HfBe2 (space group P6/mmm) by r²SCAN -> hyperbolic window width ΔE 0.00 eV, CIE 1976 a,b chroma 19, lightness in CIE L*a*b* colour space 78.9, CIE a* 0.00, yellowness (b*) 19, smallest eigenvalue of the plasma frequency tensor 5.11 eV
erbium gallium telluride (Er₂GaTe) (space group Cmcm, No. 63) by HSE -> HSE06 BTE mean free path Λ_50 at 50% thermal conductivity accumulation at room temperature 34.3 nm, relative contribution of four-phonon processes to the scattering of heat-carrying modes at room temperature, from the Boltzmann transport equation with HSE06 7.0 %
magnesium iron chromium oxide (MgFeCr₄O₈) (space group F4̄3m, No. 216) by derived from Berry phases under strain for piezoelectricity (r²SCAN+U, with HSE06's ε∞) -> clamped-film sensing figure of merit 3.0 GV/m
TiMo intermetallic (space group Cmmm, No. 65) by r²SCAN -> average volume per atom 15.8 Å³/atom
ZrGe₂O₆ (space group Pbcn, No. 60) by r²SCAN (remark: without LO-TO splitting) -> highest Γ-point phonon frequency 830 1/cm
copper magnesium indium sulfide (Cu₂MgIn₂S₅) (space group Cm, No. 8) by HSE -> HSE06 BTE lattice thermal conductivity κ_L in the best-conducting direction at room temperature 6.09 W/m-K
Sr4Nb2O9 (space group P-3c1), (10-14) surface by r²SCAN -> specific surface energy 0.75 J/m2
thulium manganese oxide (TmMn₂O₅) (space group Pbam, No. 55) by HSE (remark: 4f levels left out) -> computed direct gap E_g^dir 3.05 eV
pyrochlore LHO by r²SCAN -> optical dielectric constant 4.30, lowest zone-center optical phonon frequency 52 1/cm, highest optical phonon frequency for q → 0 including the nonanalytic term 756 1/cm, average polar-mode frequency ⟨ω⟩ 166 1/cm
Zn₂PN₃ (space group Cmc2₁, No. 36) by an independent-particle absorption spectrum (r²SCAN, shifted to HSE06's gap) -> computed absorption onset relative to the band gap 0.90 eV, Δn at 589 nm 0.006, optical constant n at 589 nm 2.18
BaPd₂Zn₂ intermetallic (space group I4/mmm, No. 139), spin-orbit: if heavy by r²SCAN -> 300 K resistivity of 8-nm-wide square nanowires from r2SCAN, corrected for spin-orbit interaction where applicable 22.0 uOhm cm
actinium mononitride (AcN) (space group P6₃mc, No. 186) by strained cells' levels (r²SCAN, without spin-orbit coupling) -> valence-band deformation potential 0.9 eV
NbVW₂ intermetallic (space group Immm, No. 71) by r²SCAN -> average volume per atom 15.7 Å³/atom
Cd3BeO4 (space group I-42m) by r²SCAN -> formation energy per atom -1.56 eV atom⁻¹
FeSiB (space group C2/m, No. 12) by r²SCAN -> imaginary part of the interband dielectric function averaged over 800–2500 nm 13.0, spectrally averaged (700–1350 nm) volume-normalised absorption of a small nanosphere in water 2.68 μm² per μm³, spectrally averaged (400–700 nm) volume-normalised absorption of a small nanosphere in water 8.8 μm² per μm³
SrCa(O2)2 (space group C2), gap: HSE06, wavelength: 589, thickness: 500 by r²SCAN with independent particles and HSE06's gap, where absorption reaches 1 per μm (remark: by direct transitions alone, 0.55 eV above the indirect gap) -> absorption onset (α = 1 μm⁻¹) 5.72 eV
strontium titanium nitride (Sr₄TiN₄) (space group P1̄, No. 2) by r²SCAN -> largest principal value of the r2SCAN BTE lattice thermal conductivity tensor at room temperature 2.99 W/m-K, fraction of bulk lattice thermal conductivity retained at a grain size of 50 nm at room temperature (r2SCAN) 62.5 %
MgPb2 (space group P63/mmc) by rev-vdW-DF2 -> average volume per atom 28.4 Å³/atom
Mg2CdZn2Te5 (space group I-4m2) by r²SCAN+rVV10 -> computed band-gap energy 1.91 eV
NiAsO3 (space group P-31m) by r²SCAN+U -> maximum on-site magnetic moment 1.70 μ_B, magnetization 0.00 T, FM stabilisation energy against the most favourable competing order -11 meV per magnetic atom
gallium tin telluride (Ga₂SnTe) (space group I4̄2d, No. 122) by Boltzmann equation in r²SCAN+rVV10 -> r2SCAN BTE coherent share of κ_lat at room temperature 2.00 %, anisotropy factor κ_lat(max)/κ_lat(min) at room temperature from the BTE with the r2SCAN meta-GGA 1.15, worst-direction phonon thermal conductivity k_ph at room temperature (Boltzmann transport, r2SCAN) 8.45 W/m-K, mean phonon Γ/ω at room temperature (r2SCAN BTE) 1.20 %, directionally averaged lattice thermal conductivity κ_L at room temperature from the r2SCAN phonon BTE 9.29 W/m-K
stannite Cu₂BeSnS₄(001) slab by r²SCAN+rVV10 (remark: may be polar) -> specific surface energy 1.47 J/m2
Ti₂CO(101) slab (space group I4₁/amd, No. 141) by r²SCAN -> vacuum work function 2.07 eV
Tb₂RhIr intermetallic (space group Fm3̄m, No. 225), (110) facet by r²SCAN -> vacuum work function 3.57 eV
NaLa₅Mg₄W₄O₂₄(110) slab (space group Cm, No. 8) by r²SCAN -> specific surface energy 1.06 J/m2
strontium lanthanum aluminum oxide (SrLaAl₃O₇) (space group Cmm2, No. 35) by MPB, on r²SCAN with the gap of HSE06 -> shortest wavelength with anomalous dispersion in a waveguide 623 nm
Y₃AuAl₃ intermetallic (space group Cmcm, No. 63) by r²SCAN, from the Fermi surface -> direction-averaged plasma frequency 2.49 eV
Ag₂Au₃ intermetallic (space group P4/m, No. 83) by r²SCAN+rVV10 -> charge-current spin polarization P_j (majority spin positive) 0.00 %, root-mean-square Fermi speed ⟨v_F²⟩^(1/2) 12.37 10⁵ m/s, ω_p,min over all directions 7.72 eV, electron mean free path–resistivity product λρ_0 10.4 10⁻¹⁶ Ω m², ρλ along the best axis 10.2 10⁻¹⁶ Ω m², resistivity–mean free path product along the least favorable axis 10.9 10⁻¹⁶ Ω m²
Mg2Pb2AsP3 (space group C2) by r²SCAN+rVV10 -> net spin moment 0.00 μB per atom
CaHg5In2 (space group I4/mmm) by r²SCAN -> net spin moment 0.00 μB per atom
hexagonal BaAl2O4 (space group P63) by r²SCAN+rVV10 -> average volume per atom 14.7 Å³/atom [measured: volume = 14.95 Å³/atom (diffraction)]
Ti₃GeN₂ (space group P6₃/mmc, No. 194) by r²SCAN -> ρ_ph(300 K) along the best-conducting direction (r2SCAN, SOC-corrected where applicable) 41.05 uOhm cm